According to HSE06+D3, CuCd2GaSe4 [No. 121] has a theoretical energy gap of 1.47 eV.
At the r2SCAN+rVV10 level, ZnMn3Te4 [No. 215] shows a volume per atom of 30.2 Å³/atom.
At the a calculation of effective masses (r2SCAN on HSE06's structure, without spin-orbit coupling) level, La3ZnAlS7 [No. 173] shows an absolute CBM offset between spin channels of 0.00 eV, an interband spacing to the next-higher band at the electron band edge of 0.26 eV, a minimum VB1–VB2 splitting over states near the VBM of 0.00 eV, an effective hole mass m_h* along the direction of smallest mass of 1.18 m0, a hole effective mass in the heaviest direction of 1.80 m0 and an energy separation between the VBM and the opposite-spin valence band edge of 0.00 eV.
At the r2SCAN+rVV10 level, CaGa2Se4 (calcium selenogallate) [No. 164] shows a formation energy per atom of -1.08 eV per atom.
At the r2SCAN level, La2Ru3Ga9 [Cmcm] shows a shear modulus of 51 GPa and a Young's modulus of 133 GPa.
At the HSEsol level, Sc7NbMo12O48 [P1] (remark: the magnetic order is undecided) shows a magnetic moment of 0.03 μB/atom.
According to the study of a defect (r2SCAN, against HSE06's band edges), a scandium-on-hafnium substitution (ScHf) in HfTaN3 [No. 62] has a ΔE_f of the defect at midgap under optimal growth conditions for its formation of 1.77 eV and a ΔH_f of the defect at E_F = E_VBM + E_g/2 on its energetically preferred site, in its most favorable growth limit of 1.77 eV.
According to PBEsol, In6WO12 [No. 148] (compare: mixture) has a PBEsol equilibrium volume of 12.32 Å³/atom and an E_f (PBEsol) of -1.750 eV per atom. In experiments on it, the volume is 12.19 Å³/atom (diffraction).